Calculated properties

crystal, space group, case, theory, remark, theoretical E_g [eV], experimental value
CsPbFBr2, P4/mmm, -0.75% [110] uniaxial strain, PBE, -, 1.95, -
Sn3GeO8, Cmmm, -2% [001] uniaxial strain, HSE06@PBE, -, 2.49, -
AuCu3O2, R-3m, -, HSE06, -, 1.63, -
TlInTe5, I-4, "I-4 ordered phase, 33% dissimilar pairs", PBE0, -, 1.17, -
Pt4GeSi3, R3m, -, MS2, -, 0.00, -
HgZn2Sn3P6, P-4m2, "(110) biaxial strain, ε = +2%", WC, -, 0.00, -
orthorhombic MgGeN2, Pna21, +1.5% uniaxial strain along [001], HSE06@PBE, -, 4.07, "MgGeN2 (Pna21): band gap = 4.28 eV (film, optical transmittance)"
t-ZrO2, -, -, PBEsol, -, 4.01, band gap = 5.8 eV (tetragonal)
SnC7, P-43m, cell parameters taken from GeC7, GW (G0W0@PBEsol), -, 2.22, -
LiCaCrF6, P-31c, in the ferromagnetic phase, HSE06, -, 6.02, -
Au2TiCO, Amm2, -, PBEsol, -, 0.00, -
InGaS3, R3c, +4.5% [11-20]/[1-100] shear strain, PBE, -, 0.19, unstrained InGaS3 (P61): band gap = 2.73 eV (imaging spectroscopic ellipsometry)
GaZr, P-6m2, -, r2SCAN, -, 0.00, -
CsKMgSe2, P-4m2, P = 3 GPa, LDA+SOC, -, 1.51, -
Li2Ge2O5, Ccc2, -, HSE06@PBE, -, 5.25, -
SrAg4Sb2, R-3m, -, PW91, -, 0.00, -
KI, P63/mmc, -, PBE+D3(BJ), -, 3.94, "KI (rocksalt, Fm-3m): band gap = 6.0 eV"
MnTe, Cmcm, -3% [010] uniaxial strain, LDA, -, 0.00, "unstrained MnTe (NiAs type, P63/mmc): optical gap = 1.3 eV (bulk, p-d transition)"
Fe2Co, Fmmm, -, r2SCAN, -, 0.00, -
SiGe, P-6m2, -1.5% biaxial strain in the (10-10) plane, GFN1-xTB (tight binding), doubtful: the gap is so narrow that the bands may be crossed or inverted, 0.02, "Si0.5Ge0.5 (alloy, amorphous): optical gap = 1.45 eV (film, hydrogenated a-Si,Ge:H, about 50 at.% Ge, glow discharge, Tauc plot)"
Ge3SiC2, P3m1, P = 0.5 GPa, TPSS, -, 0.00, -
BaSrP4O12, P2/m, +2.25% [100]/[010] shear strain, HSE06@PBE, -, 7.04, -
NaCl-type CsI, -, "(001) plane strained biaxially by +3%, remaining dimensions unchanged", HSE06, -, 4.86, unstrained CsI (Pm-3m): band gap = 6.2 eV
PbHf3O4H6, Fm-3m, P = 12 GPa, PBE0@PBE, -, 3.36, -